r2SCAN run on CrFeBr6, isolated sheet finished: ionization potential = 7.09 eV
PBEsol run on rock-salt LaSb (Fm-3m) finished: density = 6.447 g/cm³, mean distance to the nearest neighbour = 3.226 Å, lattice constant a = 6.452 Å, mean distance from the La site to its 6 nearest neighbours = 3.226 Å [experimental value: a = 6.49 Å (powder, X-ray diffraction)]
PBE run on Hf3Zr4Si (Pmm2) finished: density of states within about 0.2 eV of the Fermi level = 1.037 states/eV per atom
PBE run on CaY (Pm-3m), -2% [110] uniaxial strain finished: volume = 35.5 Å³ per atom
PBEsol run on MoSe2, sheet, +1.2% uniaxial strain in its plane, at right angles to a shortest lattice vector finished: ionization potential = 5.38 eV
HSE06@PBE run on In3AlO6 (R3), -3.6% (0001) biaxial strain finished: calculated band gap = 3.58 eV
r2SCAN run on Zr2Ti3N5 (C2/m), +1% [001] uniaxial strain finished: density of states within about 0.2 eV of the Fermi level = 0.404 states/eV per atom, energy relative to the unstrained cell = 1.115 meV/atom, uniaxial stress, positive in tension = 3.592 GPa
MACE-MPA-0 (machine-learned potential) run on Cu3IBr2 (P-3m1) finished: energy of formation = -0.13 eV per atom
PBE run on Fe2ZrSi2 (I4/mmm) finished: density of states within about 0.2 eV of the Fermi level = 0.756 states/eV per atom
WC run on γ-TiCu (P4/nmm) finished: density of states within about 0.2 eV of the Fermi level = 0.609 states/eV per atom
PBE run on RbBr (P63/mmc) (remark: without LO-TO splitting) finished: top optical phonon = 86 cm⁻¹ [experimental value: RbBr (Fm-3m): highest zone-centre phonon 88 cm⁻¹ (film, far-infrared transmission)]
LDA run on MnNi3Al2 (I4/mmm), ordered, space group I4/mmm, 67% unlike pairs finished: density of states within about 0.4 eV of the Fermi level = 0.621 states/eV per atom, spin polarisation near the Fermi level = -22.51 %, largest spin moment on one atom = 3.035 μB